Simulation summary

crystal	space group	system	functional	remark	result	observed
rhombohedral YBiSbInO6	#146	at a pressure of 2 GPa	r2SCAN	-	atomic volume 15.4 Å³/atom	-
monoclinic Sc6AsP2S3	#12	-	TPSS	-	N(E) within ~0.4 eV of EF 0.385 states/eV per atom	-
Mo4W5	P-3m1	+4.5% shear strain between [1-100] and [0001]	TM	-	N(E) within ~0.2 eV of EF 0.504 states/eV per atom; tangential stress 7.219 GPa	-
tetragonal Rh3CuAl4	#123	-	r2SCAN	-	atomic volume 13.1 Å³/atom	-
triclinic CdGa2S3Se	#1	-	SOGGA	-	conduction-band effective mass 0.19 m₀	-
ilmenite-type ZnSiO3	-	at a pressure of 5 GPa	BEEF-vdW	-	atomic volume 9.2 Å³/atom	ZnSiO3 (C2/c) at ambient pressure: volume = 11.05 Å³/atom (diffraction)
monoclinic Pt3CdAg	#10	-	LDA	-	atomic volume 15.5 Å³/atom	-
trigonal Al2BP2As	#156	-0.5% isotropic strain within the (0001) plane	LDA	-	atomic volume 17.8 Å³/atom	-
TiGe2O6	P-31m	-	LDA	-	single-crystal elastic constant C33 334.0 GPa; single-crystal elastic constant C44 179.8 GPa; Poisson's ratio from the Hill-averaged bulk and shear moduli 0.259; isotropic aggregate VP 8.837 km s⁻¹; S-wave velocity of the polycrystalline material 5.043 km s⁻¹; ΘD (elastic) 787.6 K	-
triclinic Ni3V2O8	#2	-	CHGNet 0.3.0 (machine-learned potential)	without LO-TO splitting	top zone-centre optical mode 811 cm-1	Ni3V2O8 (orthorhombic Kagome-staircase, Cmce): highest zone-centre phonon = 885 cm⁻¹ (powder, 300 K, FTIR transmission)
tetragonal ZrTa2W3	#123	-	PBEsol	-	basal-plane ρλ 5.087 10⁻¹⁶ Ω m²; out-of-plane (c-axis) ρλ product 10.67 10⁻¹⁶ Ω m²; Poisson's ratio from the Hill-averaged bulk and shear moduli 0.372; isotropic aggregate VP 4.322 km s⁻¹; S-wave velocity of the polycrystalline material 1.951 km s⁻¹; ΘD (elastic) 254.4 K	-
rhombohedral CsScSe2	#166	lattice fixed to that of CsScS2	TASK	-	calculated band gap 2.12 eV	-
rhombohedral Hf3S2SeTe3	#146	-	mBEEF	doubtful: it includes the strain energy of another functional's geometry	formation enthalpy -1.21 eV atom⁻¹	-
hexagonal NbPd3	#194	-	PET-OMat-S (machine-learned potential)	-	formation enthalpy -0.40 eV atom⁻¹	-
hexagonal BaMgPH	#186	-1% isotropic strain within the (0001) plane	r2SCAN	-	a-axis lattice constant 4.364 Å; unit cell dimension c 11.07 Å; ρ 3.520 g/cm^3; nearest-neighbor distance averaged over all atoms 2.266 Å; smallest first-neighbour distance of hydrogen 1.896 Å; longest H–X distance (X = first-shell neighbor) 1.896 Å	-
orthorhombic SnCSi6	#25	-	MS-B86bl	-	formation enthalpy 0.28 eV atom⁻¹	-
rhombohedral ordered In0.5Ga0.5P0.75As0.25	#160	-	r2SCAN	-	a-axis lattice constant 4.047 Å; unit cell dimension c 39.94 Å; ρ 4.723 g/cm^3; nearest-neighbor distance averaged over all atoms 2.439 Å	-
rhombohedral GePb3C3Sn	#160	-	PBEsol	-	lowest optical-branch frequency at the BZ center (negative for an imaginary mode) 24.95 cm-1	-
triclinic Zn3V2O8	#2	-	optB86b-vdW	doubtful: it includes the strain energy of another functional's geometry	formation enthalpy -2.06 eV atom⁻¹	-
CaAlAsO	P63mc	-	r2SCAN	-	conduction-band effective mass 0.32 m₀	-
tetragonal CaGaAlS4	#125	lattice fixed to that of SrGaAlS4	PBEsol	-	calculated smallest direct gap 2.607 eV	-
SrCdAg5	I-4m2	-	r2SCAN	-	calculated band gap 0.00 eV	-
W2MoAl	Ama2	-	AM05	-	atomic volume 15.1 Å³/atom	-
rock-salt SrS	Fm-3m	+0.8% uniaxial strain along [111]	PET-OMAD-S (machine-learned potential)	-	atomic volume 26.7 Å³/atom	unstrained SrS (Fm-3m): volume = 27.27 Å³/atom (diffraction)
ZnIn2TiO6	R3	-	G0W0+BSE	-	binding energy of the lowest zero-momentum exciton 0.451 eV; EX (lowest bright state) 3.391 eV; n(589 nm) with excitonic effects 2.297	-
hexagonal BaPtZn	#194	uniaxial [11-20] strain of +2%, laterally clamped	PBEsol	without LO-TO splitting	top zone-centre optical mode 170 cm-1	-
cubic Ti	#225	-	LDA	-	atomic volume 16.0 Å³/atom	Ti (P63/mmc): volume = 17.64 Å³/atom (diffraction)
rhombohedral PtSe	#160	-	r2SCAN	-	lowest optical-branch frequency at the BZ center (negative for an imaginary mode) 78.90 cm-1	-
tetragonal YRh2Sn	#139	-	PBEsol	-	N(E) within ~0.2 eV of EF 0.376 states/eV per atom; mean carrier speed at the Fermi energy 5.570 10⁵ m/s	-
rhombohedral ordered Sn0.2Ge0.8S0.2Se0.8	#160	-1% uniaxial deformation along [0001]	SevenNet-l3i5 (machine-learned potential)	without LO-TO splitting	top zone-centre optical mode 253 cm-1	-
cubic LiPbSb	#216	-	vdW-DF3-opt2	without LO-TO splitting	top zone-centre optical mode 174 cm-1	-
monoclinic Cu5Ag	#10	-	HSE06	-	atomic volume 13.0 Å³/atom	-